DFT results

We ran PBE+D3(BJ) on CdI2-type MgI2 (space group P-3m1) (+2.25% shear strain between [1-100] and [11-20]) and found that its ε<sub>s</sub> is 7.5. We ran optB88-vdW on CuIrNiAl (space group R3m, No. 160) and found that its electronic DOS in a window of about ±0.2 eV centered on the Fermi energy is 0.754 states/eV per atom. When YScN2 (space group P4/mmm) (-3% uniaxial strain along [100]) is calculated with DFT-HSE06 (remark: doubtful: the step to a band edge, which was taken from another method's bands, may not hold here), the theoretical lowest direct band-gap energy E<sub>dir</sub> is 0.830 eV. We ran DFT-PBEsol on Ca<sub>2</sub>FeO<sub>2</sub>Cl<sub>2</sub> (space group I4/mmm, No. 139) and found that its ΔH<sub>f</sub> is -2.17 eV atom⁻¹. When Li<sub>3</sub>NbS<sub>4</sub> (space group P-43m, No. 215) ((001) plane strained biaxially by +2.25%, remaining dimensions unchanged) is calculated with HSE06@PBE, the theoretical lowest direct band-gap energy E<sub>dir</sub> is 4.348 eV. When La<sub>2</sub>Lu<sub>2</sub>N<sub>3</sub>F<sub>3</sub> (space group Pm, No. 6) ((001) plane strained biaxially by +2%, remaining dimensions unchanged) is calculated with DFT-r2SCAN, the E<sub>strain</sub> is 7.926 meV atom⁻¹ and the mean in-plane normal stress in the tension-positive convention is 4.311 GPa. When CdZnTe2 (space group R-3m) is calculated with vdW-DF-C09, the theoretical VBM–CBM gap is 0.00 eV. When SrRuO<sub>3</sub> (monostrontium ruthenate) (space group P4/mmm, No. 123) is calculated with WC, the electronic DOS in a window of about ±0.4 eV centered on the Fermi energy is 0.696 states/eV per atom and the maximum site-projected spin moment is 0.866 Bohr magnetons. Experiment gives SrRuO3 (Pnma) an ordered moment of 1.4 μB (for Ru, neutron powder diffraction). When PbSnO2 (space group P4mm) is calculated with r²SCAN+rVV10, the lowest optical-branch frequency at the BZ center (negative for an imaginary mode) is 102.2 cm-1. When Cd3ZnTe2Se2 (space group Amm2) (-3.6% uniaxial strain along [001]) is calculated with DFT-r2SCAN, the first-shell Cd bond distance (max.) is 2.804 Å and the average transverse strain is 1.470 %. We ran DFT-r2SCAN on Sn2HfRuO6 (space group P4/mmm) and found that its electronic DOS in a window of about ±0.2 eV centered on the Fermi energy is 0.225 states/eV per atom, its spin polarization near the Fermi level is -84.78 % and its maximum site-projected spin moment is 1.433 Bohr magnetons. When Cs<sub>3</sub>RbCl<sub>4</sub> (space group Cmmm, No. 65) (+1% biaxial strain parallel to (001)) is calculated with DFT-PBE, the lattice parameter along the a axis is 8.403 Å, the cell parameter along the b axis is 16.80 Å, the lattice parameter c is 4.144 Å, the density is 3.555 g cm⁻³, the mean nearest-neighbour distance is 3.585 Å and the shortest bond length from Rb to its first coordination sphere is 3.566 Å. We ran DFT (LDA) on CsKPtF<sub>6</sub> (space group F-43m, No. 216) and found that its cell volume per atom is 16.5 Å3/atom. When CoNi4Si10 (space group C2/m) (+1% biaxial strain in the (001) plane) is calculated with DFT-PBEsol, the first-shell Ni bond distance (max.) is 2.360 Å and the ε<sub>zz</sub> (z normal to the (001) plane) is -1.011 %. When CoCu<sub>2</sub>Al<sub>2</sub> (space group R3m, No. 160) is calculated with DFT-PBEsol, the electronic DOS in a window of about ±0.2 eV centered on the Fermi energy is 0.705 states/eV per atom, the spin polarization near the Fermi level is -41.09 % and the maximum site-projected spin moment is 1.167 Bohr magnetons. When TaW3S8 (space group Cm) (+2% biaxial strain in the (100) plane) is calculated with GFN1-xTB (tight binding), the electronic DOS in a window of about ±0.4 eV centered on the Fermi energy is 0.346 states/eV per atom, the E<sub>strain</sub> is 8.997 meV atom⁻¹ and the mean in-plane normal stress in the tension-positive convention is 4.135 GPa.